Simulation summary

ordered InCl0.5Br0.5 in R-3m was studied in PET-OMat-S (machine-learned potential) (remark: without LO-TO splitting), where its highest zone-center phonon frequency equals 112 cm⁻¹.

Within SCAN, Ga2BP3 in P3m1 is found to have a hole mass (harmonic mean over directions) of 0.247 m_e.

Within vdW-DF-cx, GaVTe4 in P-6m2 (remark: doubtful: the cell's symmetry or starting geometry may have kept it from a lower structure) is found to have a density of states within about 0.2 eV of the Fermi level of 0.699 states/eV per atom, a spin polarisation near the Fermi level of -7.90 % and a largest spin moment on one atom of 0.818 μB.

Within PET-OMat-S (machine-learned potential), ordered Hf0.5Ti0.5N in P-3m1 is found to have an elastic constant C44 of 101.9 GPa, a Poisson's ratio (Hill average) of 0.273, a longitudinal speed of sound in a polycrystal of 6.477 km/s, a transverse speed of sound in a polycrystal of 3.622 km/s and an elastic Debye temperature of 537.3 K.

Within r²SCAN, Nb5CN4 in R-3m (under an applied pressure of 3 GPa) is found to have a lattice constant a of 3.127 Å, a lattice constant c of 38.15 Å, a density of 8.215 g/cm³, a mean distance to the nearest neighbour of 2.190 Å, a shortest distance from C to its first shell of neighbours of 2.171 Å and a longest distance from C to its first shell of neighbours of 2.171 Å.

lonsdaleite silicon was studied in Tersoff (force field), where its elastic constant C44 equals 45.39 GPa, its Poisson's ratio (Hill average) equals 0.274, its Vickers hardness (empirical estimate) equals 7.847 GPa, its longitudinal speed of sound in a polycrystal equals 8.472 km/s, its transverse speed of sound in a polycrystal equals 4.725 km/s and its elastic Debye temperature equals 576.7 K. When Si (Fd-3m) is measured, the longitudinal speed of sound is 9.2 km/s and the transverse speed of sound is 5.34 km/s. When Si (cubic, Fd-3m) is measured, the Knoop hardness is 1150 kgf/mm² (298 K). When Si (phase not stated) is measured, the Poisson's ratio is 0.22 (single crystal, listed for {111} silicon) and the Debye temperature is 645 K (low temperature limit).

rock salt sodium bromide (biaxial ε_∥ = -0.75%, (111) plane) was studied in PET-MAD-S 1.6 (machine-learned potential), where its energy relative to the unstrained cell equals 0.374 meV/atom and its mean in-plane stress, positive in tension equals -0.302 GPa.

Within GGA-PBE, half-Heusler niobium iron antimonide is found to have a bulk modulus of 165 GPa.

Au2In6Sn in P-3m1 (P-3m1 order with 33% unlike pairs) was studied in GGA-PBEsol, where its volume equals 25 Å³ per atom.

alpha-quartz SiO2 in P3221 (+0.8% biaxial strain in the (0001) plane) was studied in Vashishta (force field), where its energy relative to the unstrained cell equals 0.377 meV/atom and its mean in-plane stress, positive in tension equals 0.590 GPa.

Within SevenNet-0 (machine-learned potential), YScCoNi in Pmc2_1 (remark: doubtful: it relaxed to a cell whose proportions differ from the given one's by over 8%) is found to have a formation energy of -0.4 eV per atom.

Within PET-OMAD-S (machine-learned potential), Sn3C in Pmn2_1 is found to have a volume of 24 Å³ per atom.

Y3In2BN6 in P4mm was studied in GGA-PBE (remark: doubtful), where its density of states within about 0.4 eV of the Fermi level equals 0.169 states/eV per atom.

ordered Ta1.5Nb0.5O5 in Pm was studied in HSE06@PBE, where its calculated smallest direct gap equals 4.696 eV.

Within LDA, MgGeO2 in P4mm is found to have a formation energy of -1.8 eV per atom.

ordered HgS0.25Se0.5Te0.25 in P3m1 was studied in GGA-PBEsol, where its formation energy equals -0.2 eV per atom.

InAlGaSb3 in Cm was studied in PET-MAD-S 1.6 (machine-learned potential), where its elastic Debye temperature equals 234.6 K.

A sheet of MnCl3 was studied in LDA, where its net magnetic moment equals 1.0 μB per atom.

18H-SiC in P3m1 (+1% biaxial strain in the (11-20) plane) was studied in GGA-PBEsol, where its volume equals 11 Å³ per atom. In the lab, unstrained SiC (51-layer polytype, R3m) shows a volume of 10.34 Å³/atom (diffraction).

Ba2LaTaO6 in R-3 (-2.25% strain along [0001], no Poisson relaxation) was studied in GGA-PBE (remark: doubtful), where its hole mass (harmonic mean over directions) equals 1.886 m_e.

Within GFN1-xTB (tight binding), ordered Ga0.75Al0.25P0.75Sb0.25 in P3m1 is found to have a bulk modulus of 68 GPa.

SbAlSe2Te in R3m was studied in LDA, where its volume equals 25 Å³ per atom.

ordered YScAl0.5In0.5As3 in P2/m was studied in GGA-PBEsol, where its density of states within about 0.4 eV of the Fermi level equals 0.245 states/eV per atom.

Within PET-MAD-S 1.6 (machine-learned potential), K2ZrWO6 in P4/mmm is found to have a shear modulus (Hill average) of 101.7 GPa, a Young's modulus (Hill average) of 251.5 GPa, an elastic constant C11 of 391.2 GPa, an elastic constant C12 of 90.83 GPa, an elastic constant C13 of 54.30 GPa and an elastic constant C33 of 279.0 GPa.